Simulation summary

| formula | symmetry | method | remark | ΔEf [eV/atom] | expt. |
|---|---|---|---|---|---|
| Ba1 Ca1 Co1 Mn1 O5 | I4/mmm | DFT (PBEsol) | doubtful | -2.14 | - |
| Co3 Fe1 Pd2 | P-3m1 | r2SCAN meta-GGA | - | 0.05 | - |
| Ge1 Mo2 Si5 Ti1 | C2 | DFT-LDA | doubtful: it includes the strain energy of another functional's geometry | -0.48 | - |
| Ba2 O3 Sr1 | Fddd | MACE-MPA-0 (machine-learned potential) | - | -2.66 | - |
| La1 Ni1 Si1 Sn1 | Cmcm | MACE-MPA-0 (machine-learned potential) | - | -0.74 | - |
| Hf3 Pt2 Se10 | C2/m | r²SCAN+D3(BJ) | - | -1.08 | - |
| Mg4Ga2N | I41/amd | PET-OMAD-S (machine-learned potential) | - | -0.39 | - |
| C5 Nb2 Ta4 | C2/m | PET-OMat-S (machine-learned potential) | - | -0.65 | - |
| Au1 Ir2 La3 Mg3 | P-62m | PET-OMAD-S (machine-learned potential) | - | -0.66 | - |
| Al1 Ni2 Sc1 | Fm-3m | mBEEF | doubtful: it includes the strain energy of another functional's geometry | -0.67 | - |
| Al3 Nb2 Rh1 | P63/mmc | HSE06 hybrid DFT | - | -0.73 | - |
| Bi1 Cu6 Sb1 Te8 | Amm2 | MACE-MPA-0 (machine-learned potential) | - | -0.08 | - |
| Ag2 Au2 Mg3 | R-3m | r²SCAN+SOC | doubtful: it includes the strain energy of another functional's geometry | -0.39 | - |
| Lu1 O6 Sc1 Y2 | P-6m2 | MACE-MPA-0 (machine-learned potential) | - | -3.70 | - |
| I4 Nb1 Se48 Ta11 | P2 | PET-OMat-S (machine-learned potential) | - | -0.55 | - |
| In1 Ni3 | P63/mmc | r2SCAN meta-GGA | - | -0.07 | formation enthalpy -47.1 kJ/mol (at 298 K) |
| C2 In1 P1 Ti4 | P-6m2 | DFT-LDA | doubtful: it includes the strain energy of another functional's geometry | -0.94 | - |
| Al1 Cd2 Ir21 | Immm | PET-MAD-S 1.6 (machine-learned potential) | - | 0.02 | - |
| Ga5 Rh6 Sc1 | Cmmm | r²SCAN+SOC | - | -0.85 | - |
| Ag1 Au2 In1 Sb1 | P3m1 | HSE06 hybrid DFT | doubtful: it includes the strain energy of another functional's geometry | -0.02 | - |
| C5 Mo1 Si3 W1 | Cm | OFR2 | doubtful: it includes the strain energy of another functional's geometry | 0.29 | - |
| TaNbMo2S7Se | Cm | rev-vdW-DF2 | - | -1.07 | - |
| In2 Ru1 Zr6 | P-62m | r²SCAN+SOC | - | -0.37 | - |
| Mn7CrCo4Ge4 | P-43m | DFT (PBEsol) | doubtful | -0.19 | - |
| Br4 Co1 Cu2 | I-42m | r²SCAN+rVV10 | - | -0.63 | - |
| CsCuBr3 | I4/mmm | r2SCAN meta-GGA | - | -1.22 | - |
| ordered MgBr0.5I1.5 | Pm | PET-MAD-S 1.6+D3(BJ) (machine-learned potential) | - | -1.58 | - |
| Y6Rh5Cu | Cmmm | DFT (PBEsol) | - | -0.71 | - |
| S1 Se3 Sn1 Ta1 | Pm | HSE06+D3(BJ) | doubtful: it includes the strain energy of another functional's geometry | -0.67 | - |
| ordered ReS0.5Se1.5 | P-1 | optB88-vdW | doubtful: it includes the strain energy of another functional's geometry | -0.44 | - |
| Ca3 Ga4 P8 Sr3 | C2 | MACE-MPA-0+D3(BJ) (machine-learned potential) | - | -0.91 | - |
| BaCu2P2 | P4/nmm | DFT (PBEsol) | - | -0.57 | - |